Calculated properties

| compound | space group | system | method | mean atomic volume [Å^3/atom] | measured |
|---|---|---|---|---|---|
| Zn2SeS | P-4m2 | - | r2SCAN | 21.1 | - |
| MgZr3Ir2NiIn2 | Amm2 | - | SOGGA | 17.8 | - |
| NiWO4 | P2/c | +3% uniaxial strain along [010] | PBEsol | 10.5 | unstrained NiWO4 (P2/c): volume 10.65 Å³/atom (diffraction) |
| Fe3PtNi2 | P3m1 | - | r2SCAN | 12.4 | - |
| AgAlSiTe2Se2 | C2 | C2 ordering, 33% unlike pairs | HSE06 | 28.8 | - |
| PbMg2SeTe2 | P3m1 | external pressure of 2 GPa | PET-OMAD-S (machine-learned potential) | 32.6 | - |
| Sr4Se3 | R-3m | - | optPBE-vdW | 35.2 | - |
| Pb2Si2CGe3 | Cmm2 | - | LDA | 22.3 | - |
| Ag4Sn | C2/m | +3.6% biaxial strain in the (100) plane | GAM | 20.2 | - |
| CaLaNi4As4 | P4/mmm | - | vdW-DF-cx | 16.8 | - |
| Ti3Ru2Cu | P4/mmm | [001] axis strained uniaxially by +1.6% | r2SCAN | 14.5 | - |
| Ga3AlN3P | R3m | - | MACE-MPA-0+D3(BJ) (machine-learned potential) | 13.1 | - |
| BaIrPb | P4/nmm | external pressure of 6 GPa | PET-OMat-S (machine-learned potential) | 26.7 | - |
| Ni4AgPdSn8 | C2/m | - | PBEsol | 19.1 | - |
| Au2BiScSe4 | Amm2 | - | PET-OMAD-S (machine-learned potential) | 26.4 | - |
| InSc3STe5 | Cm | - | BEEF-vdW | 32.2 | - |
| Ti6Y2N | P-3m1 | at 4.5 GPa | r2SCAN | 18.0 | - |
| Mg6Si2NF | Fm-3m | under biaxial strain of +0.8% in the (111) plane | TPSS | 16.0 | - |
| Gd2PtAl4Si2 | I4/mmm | - | PBEsol | 18.7 | - |
| alpha-molybdenum diboride | - | [1-100] axis strained uniaxially by +1% | HSE06 | 8.6 | unstrained MoB2 (P6/mmm): volume 8.14 Å³/atom (diffraction) |
| Ti4ZrTe10 | P-3m1 | - | optPBE-vdW | 28.9 | - |
| LaVGeN | P4/nmm | - | r2SCAN | 16.9 | - |
| Lu2CCl2 | R-3m | external pressure of 2 GPa | rev-vdW-DF2 | 19.2 | - |
| C15 PuPt2 | - | - | HSE06 | 18.8 | volume 18.53 Å³/atom (diffraction) |
| MgNiSn2O6 | R3 | spin-unpolarized | PBEsol | 11.2 | - |
| Sr2TeSe2 | I4/mmm | - | PET-MAD-S 1.6+D3(BJ) (machine-learned potential) | 30.0 | - |
| C8H4N2S2 | P2_1/c | external pressure of 3 GPa | HSE06+D3 | 10.2 | C8H4N2S2 (P21/c) at ambient pressure: volume 11.69 Å³/atom (153 K, diffraction) |
| Hf3CdHg2Ga6 | C2/m | - | PET-MAD-S 1.6 (machine-learned potential) | 18.0 | - |
| Ti3TaAl2C2 | P3m1 | under biaxial strain of -0.75% in the (10-10) plane | r2SCAN | 13.8 | - |
| MoRuIrO6 | P-3m1 | - | PBEsol | 9.5 | - |
| K2SnSeTe | P21/m | +0.75% uniaxial strain along [010] | HSE06 | 40.1 | - |
| PbHgTe2 | C2/m | under biaxial strain of -2.4% in the (010) plane | PBEsol | 29.6 | - |